How well do first-principles methods describe zircon-type GdVO4?

Lattice constant c: calculated: PBEsol 6.293 Å; r²SCAN 6.34 Å; r2SCANh 6.33 Å; HSEsol 6.274 Å; revPBE+D3 6.362 Å; LDA 6.236 Å; vdW-DF3-opt2 6.344 Å; HSE06 6.325 Å; rev-vdW-DF2 6.353 Å; PBE0 6.325 Å; rVV10 6.412 Å; PBE 6.378 Å; vdW-DF2 6.508 Å; HSE06+D3 6.293 Å | experiment: 6.3 Å (ZrSiO4 type); 6.335 Å (powder); 6.374 Å (293 K, diffraction)
Density: calculated: HSE06 5.48 g/cm³; r²SCAN 5.48 g/cm³; r2SCAN+U 5.48 g/cm³; PBE 5.349 g/cm³; PBEsol 5.562 g/cm³; r2SCAN+rVV10 5.53 g/cm³ | experiment: 5.48 g/cm³ (zircon, single crystal); 5.47 g/cm³ (single crystal)
Bulk modulus: calculated: BEEF-vdW 114 GPa; HSE06 130 GPa; optB86b-vdW 129 GPa; HSEsol 141 GPa; LDA 145 GPa; r²SCAN 134 GPa; r2SCAN+D4 137 GPa; rVV10 129 GPa; revPBE, Reuss's bound, as under hydrostatic pressure 106 GPa; PBE0 131 GPa; PBE+U 119 GPa; PBE 119 GPa; PBEsol 132 GPa; RPBE, Reuss's bound, as under hydrostatic pressure 102 GPa | experiment: 114.6 GPa (powder, ultrasonic measurements)